Calculated properties

Task: estimate the PBE result for the lithium palladium sulfide Li$_2$PdS$_2$ [Immm, No. 71].
Answer: static relative permittivity 17

Q: What does r2SCAN give for a sheet of In2TeSe (-1% uniaxial strain in its plane, at right angles to a shortest lattice vector) (remark: doubtful)?
A: The electron affinity (EA) is 4.0 eV.

Q: What does PBE give for As$_2$Hf$_3$S$_3$ [P$\bar{6}$2m, No. 189]?
A: The V/N is 21 Å³ per atom.

Task: estimate the LDA result for open-framework Si (Si24) [Cmcm].
Answer: structural energy difference relative to the I$\bar{4}$3m form 1.71 meV/atom

Q: What does r2SCAN give for HfZrH4 [Imma] (remark: doubtful: the cells may differ in a second way, such as a distortion that only some of them made, so their differences needn't come from the stated change)?
A: The DOS near E$_F$ (about ±0.4 eV) is 0.200 states/eV per atom and the energy difference ΔE with respect to the R$\bar{3}$m ordered configuration is -6.554 meV/atom.

Q: What does MS2 give for intermetallic NbIrCo$_2$ [P4/mmm, No. 123]?
A: The V/N is 13 Å³ per atom.

Q: What does LDA give for hieratite (F$_6$K$_2$Si) (+3% uniaxial strain along [111])?
A: The computed energy band gap is 7.7 eV.
As measured, unstrained F6K2Si (Fm-3m) has an optical gap of 9.6 eV (powder, 7.3 K, exciton peak in synchrotron VUV luminescence excitation spectrum).

Task: estimate the PET-OMat-S (machine-learned potential) result for intermetallic CdAl [R$\bar{3}$m, No. 166].
Answer: V/N 20 Å³ per atom